Simulation summary

## orthorhombic CuOScTe (Pmm2, #25), +1% biaxial strain parallel to (001)
DFT (PBEsol) results
lattice constant a: 3.896 Å
lattice constant b: 4.111 Å
c: 4.467 Å
density ρ: 5.852 g/cm^3
mean nearest-neighbor separation: 2.194 Å
distance from tellurium to the closest atom in its first coordination shell: 2.539 Å

## tetragonal BrKNi<sub>2</sub>P (I4mm, #107), pressure: 2 GPa
DFT (PBE) results
lattice constant a: 3.641 Å
c: 14.79 Å
density ρ: 4.530 g/cm^3
mean nearest-neighbor separation: 2.524 Å

## 27R-silicon carbide
DFT (PBEsol) results
lattice constant a: 3.078 Å
c: 68.00 Å
density ρ: 3.221 g/cm^3
mean nearest-neighbor separation: 1.885 Å
minimum pair distance r<sub>min</sub> around Si sites: 1.884 Å
expt.: a = 3.073, c = 67.86 Å (27R), density = 3.21 g/cm³ (27R)

## monoclinic HfN<sub>6</sub>Ti<sub>4</sub>Zr (C2/m, #12), +2.4% [001] uniaxial strain
DFT (r2SCAN) results
lattice constant a: 15.88 Å
lattice constant b: 3.069 Å
c: 5.469 Å
density ρ: 7.239 g/cm^3
mean nearest-neighbor separation: 2.160 Å
distance from zirconium to the closest atom in its first coordination shell: 2.245 Å

## rhombohedral perovskite LAO
DFT (PBEsol) results
lattice constant a: 5.353 Å
c: 13.04 Å
density ρ: 6.583 g/cm^3
mean nearest-neighbor separation: 2.016 Å
distance from aluminum to the closest atom in its first coordination shell: 1.899 Å
distance from aluminum to the furthest atom in its first coordination sphere: 1.899 Å
expt.: a = 5.366, c = 13.109 Å (rhombohedral perovskite, single crystal, 300 K, hexagonal setting, single-crystal XRD), density = 6.51 g/cm³ (rhombohedral perovskite)

## tetragonal Ag<sub>2</sub>GeS<sub>4</sub>Zn (I-4, #82)
DFT-LDA results
lattice constant a: 5.561 Å
c: 10.42 Å
density ρ: 4.966 g/cm^3
mean nearest-neighbor separation: 2.299 Å
distance from silver to the closest atom in its first coordination shell: 2.452 Å
distance from silver to the furthest atom in its first coordination sphere: 2.475 Å
expt.: Ag2GeS4Zn (tetragonal): density = 4.6799 g/cm³ (calculated from X-ray lattice parameters)

## ErFe6Ga6 (Immm)
DFT (PBE) results
lattice constant a: 5.020 Å
lattice constant b: 8.488 Å
c: 8.643 Å

## Sb4Se3Te3 (C2/m), at 3 GPa
PBE+D3(BJ) results
lattice constant a: 19.31 Å
lattice constant b: 4.089 Å
c: 7.005 Å
density ρ: 6.686 g/cm^3
mean nearest-neighbor separation: 2.857 Å
distance from tellurium to the closest atom in its first coordination shell: 2.934 Å

## hexagonal AlAu<sub>6</sub>Ga<sub>3</sub>Ni<sub>6</sub> (P-6m2, #187)
DFT (PBE) results
lattice constant a: 5.549 Å
c: 8.698 Å

## Ca2Fe5B4 (Fmmm)
DFT (PBE) results
lattice constant a: 5.131 Å
lattice constant b: 9.512 Å
c: 10.72 Å

## orthorhombic Al<sub>7</sub>Ga (Cmmm, #65)
DFT (PBEsol) results
remark: doubtful: the k-mesh, or the interpolation on it, may be too coarse
lattice constant a: 8.220 Å
c: 2.804 Å
mean nearest-neighbor separation: 2.804 Å
distance from aluminum to the closest atom in its first coordination shell: 2.804 Å
distance from aluminum to the furthest atom in its first coordination sphere: 2.886 Å

## Li2HfMoO6 (C2)
DFT (PBE) results
lattice constant a: 5.098 Å
lattice constant b: 9.806 Å
c: 5.127 Å
density ρ: 5.070 g/cm^3
mean nearest-neighbor separation: 1.969 Å
β (conventional cell): 100.8 °

## orthorhombic C<sub>4</sub>Mo<sub>3</sub>W (Pmm2, #25)
DFT (r2SCAN) results
lattice constant a: 2.826 Å
lattice constant b: 5.831 Å
c: 5.050 Å
density ρ: 10.37 g/cm^3
mean nearest-neighbor separation: 2.193 Å
distance from carbon to the closest atom in its first coordination shell: 2.191 Å

## InBSF4 (F-43m)
DFT (PBEsol) results
lattice constant a: 7.041 Å
density ρ: 4.447 g/cm^3
mean nearest-neighbor separation: 1.839 Å

## Sr2HfPbO6 (Fm-3m)
DFT (r2SCAN) results
lattice constant a: 8.331 Å
density ρ: 7.547 g/cm^3
mean nearest-neighbor separation: 2.230 Å
distance from oxygen to the closest atom in its first coordination shell: 2.040 Å
distance from oxygen to the furthest atom in its first coordination sphere: 2.125 Å

## tetragonal Al<sub>2</sub>NiRu (P4/mmm, #123), -2% biaxial strain parallel to (001)
DFT (PBEsol) results
lattice constant a: 2.912 Å
c: 5.769 Å
density ρ: 7.255 g/cm^3
mean nearest-neighbor separation: 2.510 Å
distance from ruthenium to the closest atom in its first coordination shell: 2.523 Å
distance from ruthenium to the furthest atom in its first coordination sphere: 2.912 Å